DFT results

PBE gives alpha-Mn2O3 (Pbca, No. 61) an enthalpy of formation of -1.6 eV/atom. Experiment gives it a formation enthalpy of -958 kJ/mol (orthorhombic).
r²SCAN predicts that CuH (P63mc, No. 186) has an enthalpy of formation of 0.1 eV/atom. In experiments on CuH (P63mc), the formation enthalpy is 0.111 eV/atom (298 K).
HSEsol gives CsCl-type AuCs (Pm-3m, No. 221) an enthalpy of formation of -0.2 eV/atom.
vdW-DF-cx predicts that c-Hf3N4 has an enthalpy of formation of -1.8 eV/atom.
r²SCAN+D4 gives EuK2GeSe5 (P21/c, No. 14) an enthalpy of formation of -1.2 eV/atom.
RPA gives AuCu3-type Pd3La (based on the r2SCAN crystal structure) an enthalpy of formation of -0.8 eV/atom.
BEEF-vdW gives YLiF4 (I41/a, No. 88) an enthalpy of formation of -3.9 eV/atom.
PBEsol gives spinel Cr2CdSe4 an enthalpy of formation of -0.5 eV/atom.
r²SCAN+D3 gives orthorhombic MnEuO3 an enthalpy of formation of -2.8 eV/atom.
r²SCAN+rVV10 predicts that Sn3ZnCs2Se8 (P212121, No. 19) has an enthalpy of formation of -0.8 eV/atom.
PBE0 gives TbScO3 (Pnma) an enthalpy of formation of -3.7 eV/atom.
HSE06 gives delta-WC an enthalpy of formation of -0.2 eV/atom. In experiments on WC (P-6m2), the formation enthalpy is -40.1 kJ/mol (at 298 K, by combustion calorimetry).
optB88-vdW gives rock-salt LaSb (Fm-3m) an enthalpy of formation of -1.3 eV/atom. Measurements on it find a formation enthalpy of -70.8 kcal/mol (NaCl type).
BLYP gives ReB4 (P63/mmc, No. 194) an enthalpy of formation of -0.1 eV/atom.
PBE0 gives ThOS (P4/nmm, No. 129) an enthalpy of formation of -3.3 eV/atom.
r²SCAN+rVV10, corrected for spin-orbit coupling gives CuBa2TeO6 (C2/m, No. 12) an enthalpy of formation of -2.1 eV/atom.
MACE-MPA-0 (a learned potential that was trained on PBE), at its own relaxed structure and not DFT's predicts that Cu2La (P6/mmm, No. 191) has an enthalpy of formation of -0.2 eV/atom.
PBE0 gives X2 phase Y2SiO5 an enthalpy of formation of -3.5 eV/atom. When it is measured, the formation enthalpy is -2868 kJ/mol (high-temperature drop solution calorimetry).
PBE predicts that chalcopyrite GaAgS2 (I-42d, No. 122) has an enthalpy of formation of -0.5 eV/atom. As measured, it has a formation enthalpy of -302.8 kJ/mol (298 K, EMF).
r²SCAN gives CeB4 (P4/mbm, No. 127) an enthalpy of formation of -0.7 eV/atom.
B3LYP predicts that cassiterite (SnO2) has an enthalpy of formation of -1.7 eV/atom. Experimentally, it has a formation enthalpy of -580.7 kJ/mol (tetragonal, 298 K).
r²SCANh predicts that Au2Zr (I4/mmm, No. 139) has an enthalpy of formation of -0.6 eV/atom.
vdW-DF3-opt2 predicts that phenakite-type BeLi2F4 has an enthalpy of formation of -3.2 eV/atom. In the lab, BeLi2F4 (R-3) shows a formation enthalpy of -2273 kJ/mol, or -3.365 eV/atom (298 K, Kubaschewski's thermochemical tables).
optB88-vdW gives olivine Co2SiO4 an enthalpy of formation of -1.7 eV/atom. When it is measured, the formation enthalpy is -353 kcal/mol (single crystal, 298 K).